Computed values

compound & space group & case & method & remark & result & experiment \\
\hline
LaIrO4 & P21/c & Rh substituting for Ir, 1 in 4 & r2SCAN & doubtful: differences from other cells or methods may come from unequal k-meshes, smearings or other settings & largest atomic spin magnetic moment 1.002 μ_B & - \\
stannite Cu2CdSnS4 & I-42m & Ge substituting for Cd, 1 in 4 & WC & doubtful: it includes the strain energy of another functional's geometry & substitution energy E_sub 1.48 eV & - \\
MoTaS2Se2 & Pmc21, #26 & free-standing 2D crystal, 4 layers & r²SCAN+D3(BJ) & - & mean nearest-neighbour (NN) spacing 2.462 angstrom; thickness t measured between outermost atomic centres 22.44 angstrom; avg. interlayer spacing 6.341 angstrom & - \\
Cd2BeTe3 & Cmc21, #36 & - & GLLB-SC & - & electron effective mass m* 0.13 m₀ & - \\
YSc4In3N8 & P2/m & neutral N vacancy (next to 3 In, 2 Sc and 1 Y), 32-atom cell, from the pure elements & r2SCAN & - & formation enthalpy 2.86 eV & - \\
In2Ag2SSe3 & C2, #5 & O-for-S substitution (O_S), 1 in 4 & r2SCAN & - & a-axis lattice constant 12.91 angstrom; b-axis length 6.127 angstrom; c-axis lattice parameter 5.973 angstrom; mean dopant–neighbour distance over the 4 closest atoms 2.234 angstrom; relative change in mean atomic volume -2.964 % & - \\
Al3InB2As6 & P1, #1 & Pb-for-Al substitution (Pb_Al) (site 2 of 3), 1 in 6 & HSE06 & - & theoretical energy gap between occupied and unoccupied states 0.000 eV & - \\
Cs2ThI6 & P-3m1 & Br substituting for I, 1 in 18 & PBEsol & - & theoretical widest band gap in the vicinity of the Fermi level 3.051 eV; theoretical energy gap between occupied and unoccupied states 3.051 eV & - \\
indium(II) telluride & Pnnm, #58 & - & PBEsol & - & G_VRH 23.36 GPa; E_VRH 60.48 GPa; Poisson's ratio (Voigt–Reuss–Hill average) 0.295; longitudinal sound speed in the polycrystalline material 3.402 km s⁻¹; polycrystalline shear wave velocity 1.836 km s⁻¹; θ_D from elastic constants 198.5 K & InTe (I4/mcm): Debye temperature = 169 K (single crystal, calorimetric, T^3 term of the specific heat) \\
In5As2Sb3 & R-3m, #166 & (11-20)-oriented surface, 4.1 Å film & LDA & doubtful: it includes the strain energy of another functional's geometry & γ_surf 0.51 J/m² & - \\
ZnCd2SeTe2 & Cmc21, #36 & (100)-oriented surface, 6.6 Å film & r²SCAN+D3(BJ)-ATM & - & γ_surf 0.39 J/m² & - \\
Pd9PtAl4 & P1 & far pair & HSE06 & doubtful: it includes the strain energy of another functional's geometry & pairwise interaction energy ΔE_int (positive = repulsive) 0.190 eV & - \\
trichromium dicarbide & R-3c, #167 & W-for-Cr substitution (W_Cr), 1 in 24 & LDA & doubtful: it includes the strain energy of another functional's geometry & substitution energy E_sub 0.24 eV & - \\
Ca3AuSn3Ge2 & P-62m & (10-10) surface, 13.0 Å film & HSE06 & doubtful: it includes the strain energy of another functional's geometry & γ_surf 0.54 J/m² & - \\
Ni4Rh & I4/mmm, #139 & (001)-oriented surface, 8.7 Å film & r²SCAN+rVV10 & - & work function 4.94 eV & - \\
ZnNb3 & Pm-3n, #223 & neutral Zn-site vacancy (V_Zn), 32-atom cell, Nb-rich & r²SCAN+SOC & doubtful: it includes the strain energy of another functional's geometry & formation enthalpy 3.06 eV & - \\
CuGdO2 & R-3m, #166 & (11-20)-oriented surface, 5.4 Å film & rigid-ion Morse (force field) & - & γ_surf 0.91 J/m² & - \\
Ru2SrSiP & I4mm, #107 & Co-for-Ru substitution (Co_Ru), 1 in 10 & HSE06 & - & N(E) within ~0.4 eV of E_F 0.300 states/eV per atom & - \\
β-InSe & P63/mmc & Al substituting for In, 1 in 16 & r²SCAN+D3(BJ) & - & substitution energy E_sub -0.30 eV & - \\
MoTi4 & P21/m, #11 & (010)-oriented surface, 8.7 Å film & HSE06 & doubtful: it includes the strain energy of another functional's geometry & γ_surf 2.07 J/m² & - \\
delafossite silver indium oxide & - & Re-for-In substitution (Re_In), 1 in 7 & B1WC & doubtful: the moment doesn't fit the electron count, so bands are partly filled on this k-mesh & theoretical widest band gap in the vicinity of the Fermi level 0.552 eV; theoretical energy gap between occupied and unoccupied states 0.000 eV; M_tot per cell 2.749 μ_B; largest atomic spin magnetic moment 2.424 μ_B & undoped AgInO2 (α, delafossite, R-3m): band gap = 1.92 eV \\
Ge7Si5 & Pm & neutral Ge-on-Si antisite (site 1 of 5), 24-atom cell, Ge-rich & HSE06 & doubtful: it includes the strain energy of another functional's geometry & formation enthalpy 0.01 eV & - \\
MnSr2O3Cl & P4/nmm, #129 & (100)-oriented surface, 3.9 Å film & r2SCAN & - & γ_surf 0.80 J/m² & - \\
Ti8MoWRh6 & I4/mmm & - & TM & doubtful: it includes the strain energy of another functional's geometry & alloy formation enthalpy from the P4/mmm parent compounds Ti4MoRh3 and Ti4WRh3 0.764 meV atom⁻¹ & - \\
orthorhombic KCNS & - & (010)-oriented surface, 9.9 Å film & vdW-DF-C09 & - & E_vac − E_VBM 5.78 eV & - \\
IrNb3 & Pm-3n, #223 & Ga-for-Ir substitution (Ga_Ir), 25% Ga & AM05 & - & N(E) within ~0.4 eV of E_F 0.878 states/eV per atom & - \\
InGa7As3Sb5 & Pm & neutral As vacancy (site 2 of 3), 32-atom cell & HSE06 & - & theoretical energy gap between occupied and unoccupied states 0.000 eV & - \\
CoZnAg2TeO6 & C2, #5 & - & LDA & - & net magnetization 0.27 μB per atom & - \\
Zn3WZr4 & P4/mmm, #123 & (110)-oriented surface, 7.1 Å film & r2SCAN & - & N(E) within ~0.2 eV of E_F 1.084 states/eV per atom & - \\
CrLiCs2Br6 & P-3m1, #164 & (10-10)-oriented surface, 12.9 Å film & HSE06 & - & E_vac − E_VBM 6.29 eV & - \\
Zn4Sc3Si2 & P-62m, #189 & (10-10)-oriented surface, 16.7 Å film & r2SCAN & - & mean nearest-neighbour (NN) spacing 2.599 angstrom; film thickness (nucleus to nucleus) 15.78 angstrom; shortest interatomic distance 2.494 angstrom & - \\
CrWB & Immm, #71 & (100)-oriented surface, 4.6 Å film & HSE06 & - & work function 4.38 eV & - \\